First-principles data

Task: estimate the DFT-r2SCAN result for Ga3As2Sb (space group I-4m2, No. 119).
Answer: formation energy from the elements -0.35 eV atom⁻¹

Task: estimate the DFT-PBEsol result for SrFeO2 (space group P4/mmm) (on the lattice of CaFeO2).
Answer: magnetic moment 0.78 μB/atom

Q: What does DFT-PBE give for Na2CuNbO4 (space group P-6m2, No. 187) (under 3 GPa pressure)?
A: The V/N is 13.1 Å³/atom.

Task: estimate the DFT (LDA) result for NaCrSe2 (space group R-3m, No. 166) (remark: without LO-TO splitting).
Answer: highest-frequency Γ mode without LO–TO splitting 267 cm^-1

Q: What does Tersoff (force field) give for 51R-silicon carbide ((0001) plane strained biaxially by +1.6%, remaining dimensions unchanged)?
A: The strain energy Es is 9.716 meV atom⁻¹ and the average in-plane normal stress (+ tensile, − compressive) is 9.073 GPa.

Q: What does DFT-r2SCAN give for nickel monosilicide (space group Pmmn, No. 59) (uniaxially strained by -1.5% along [001])?
A: The lattice constant a is 3.012 Å, the lattice constant b is 3.259 Å, the lattice parameter c is 4.593 Å, the mass density is 6.393 g/cc, the average nearest-neighbor distance ⟨dNN⟩ is 2.294 Å and the minimum first-shell distance around Si is 2.294 Å.
In experiments on NiSi (Pmmn), a = 3.027 Å (powder XRD, on the paper's own axes). In experiments on unstrained NiSi (Pnma), the density is 5.93 g/cm³.

Q: What does DFT-PBEsol give for zinc indium telluride (space group I-4, No. 82) (under 6 GPa pressure)?
A: The lattice constant a is 5.854 Å, the lattice parameter c is 11.65 Å, the mass density is 6.697 g/cc, the average nearest-neighbor distance ⟨dNN⟩ is 2.618 Å, the minimum first-shell distance around Zn is 2.568 Å and the maximum first-shell Zn–neighbour separation r_max is 2.568 Å.
In experiments on ZnIn2Te4 (defect chalcopyrite, I-4) at ambient pressure, a = 6.122, c = 12.24 Å (298 K) and the density is 5.83 g/cm³.

Q: What does DFT (LDA) give for CsBiF4 (space group R-3m, No. 166) (under 6 GPa pressure)?
A: The CBM effective mass is 1.26 m_0.

Q: What does HSE03 give for ScPb2TaO6 (space group Amm2) (+1% biaxial strain in the (001) plane)?
A: The calculated energy gap is 3.70 eV.

Q: What does PET-MAD-S 1.6 (machine-learned potential) give for CaPdBr6 (space group R-3)?
A: The softest optical mode frequency at q = 0 (negative if unstable) is 59.36 cm^-1.

Task: estimate the DFT-PBEsol result for Fe2Ga3Al3 (space group P2/m) (remark: doubtful: it includes the strain energy of another functional's geometry).
Answer: formation energy from the elements -0.30 eV atom⁻¹

Q: What does PET-OMat-S (machine-learned potential) give for Nb2CSi (space group R-3m, No. 166)?
A: The softest optical mode frequency at q = 0 (negative if unstable) is 163.0 cm^-1.

Task: estimate the DFT (LDA) result for ZrTiCo2Sb2 (space group P-4m2, No. 115) (remark: without LO-TO splitting).
Answer: highest-frequency Γ mode without LO–TO splitting 270 cm^-1

Q: What does DFT-PBE give for ordered W0.5Mo0.5N (space group P3m1, No. 156) (-1.5% (10-10) biaxial strain)?
A: The lattice parameter c is 6.257 Å, the mass density is 10.88 g/cc, the average nearest-neighbor distance ⟨dNN⟩ is 1.974 Å, the minimum first-shell distance around W is 1.969 Å, the maximum first-shell W–neighbour separation r_max is 2.075 Å and the perpendicular strain ε⊥ along the (10-10) normal is 2.193 %.

Q: What does DFT-r2SCAN give for ordered HfS1.5Se0.5 (space group Imm2, No. 44)?
A: The hole effective mass (harmonic mean over directions) is 0.418 m_0.

Q: What does PET-MAD-S 1.6+D3(BJ) (machine-learned potential) give for ordered MoS1.25Se0.75 (space group Pm, No. 6) ((001) plane strained biaxially by +1.6%, remaining dimensions unchanged)?
A: The strain energy Es is 7.098 meV atom⁻¹ and the average in-plane normal stress (+ tensile, − compressive) is 3.578 GPa.

Task: estimate the DFT-r2SCAN result for Ga5AlN6 (space group P31m, No. 157) (+1.5% (0001) biaxial strain).
Answer: V/N 11.5 Å³/atom

Q: What does PBE+D3(BJ) give for ordered Hf0.5Zr0.5F4 (space group C222, No. 21)?
A: The V/N is 12.6 Å³/atom.

Task: estimate the DFT-PBEsol result for NaLaAlTaO6 (space group F-43m, No. 216).
Answer: formation energy from the elements -3.05 eV atom⁻¹

Task: estimate the DFT (LDA) result for BaCaHf2O6 (space group P4/mmm, No. 123) (remark: doubtful).
Answer: hole effective mass (harmonic mean over directions) 1.198 m_0

Q: What does SevenNet-0+D3(BJ) (machine-learned potential) give for fluorite calcium fluoride (+1% (001) biaxial strain)?
A: The softest optical mode frequency at q = 0 (negative if unstable) is 204.9 cm^-1.

Q: What does RPBE give for In3GaAl2N6 (space group P3m1, No. 156)?
A: The hole effective mass (harmonic mean over directions) is 0.410 m_0.

Q: What does DFT-PBEsol give for MoGeSi (space group Pmc21, No. 26)?
A: The lattice constant a is 3.377 Å, the lattice constant b is 8.453 Å, the lattice parameter c is 6.187 Å, the mass density is 7.395 g/cc and the average nearest-neighbor distance ⟨dNN⟩ is 2.522 Å.

Q: What does SCAN give for Nb3Mo4 (space group C2/m)?
A: The N(E) within ~0.2 eV of EF is 0.504 states/eV per atom.

Task: estimate the DFT-PBEsol result for Ga3P2As (space group P3m1, No. 156) (under 6 GPa pressure).
Answer: softest optical mode frequency at q = 0 (negative if unstable) 55.28 cm^-1, direction-averaged optical dielectric constant 10.94 and static refractive index n(0) averaged over directions 3.308

Task: estimate the MACE-MPA-0 (machine-learned potential) result for C1b MnPtSn.
Answer: V/N 20.5 Å³/atom
Experiment gives MnPtSn (F-43m) a volume of 20.48 Å³/atom (diffraction).

Q: What does DFT-PBEsol give for NiAs-type SnCu (space group P63/mmc, No. 194) (under 3 GPa pressure)?
A: The volumetric change is -3.034 %.

Q: What does DFT-PBE give for ordered Sn0.25Si0.25Ge0.5 (space group Pmm2, No. 25) (under 2 GPa pressure) (remark: without LO-TO splitting)?
A: The highest-frequency Γ mode without LO–TO splitting is 359 cm^-1.

Task: estimate the PET-OMat-S (machine-learned potential) result for Ti3W3SiGe2 (space group P-62m, No. 189) (remark: without LO-TO splitting).
Answer: highest-frequency Γ mode without LO–TO splitting 469 cm^-1

Task: estimate the PBE0 result for ordered In1.5Ga0.5O3 (space group R3, No. 146).
Answer: calculated energy gap 3.40 eV

Q: What does PBE+D3(BJ) give for VPtTe4 (space group P2/m, No. 10)?
A: The lattice constant a is 5.646 Å, the lattice constant b is 3.834 Å, the lattice parameter c is 6.849 Å, the mass density is 8.472 g/cc, the average nearest-neighbor distance ⟨dNN⟩ is 2.694 Å and the angle β between the conventional lattice vectors a and c is 90.88 deg.

Task: estimate the DFT-PBEsol result for orthorhombic nickel germanide (uniaxially strained by -0.8% along [100]).
Answer: N(E) within ~0.2 eV of EF 0.280 states/eV per atom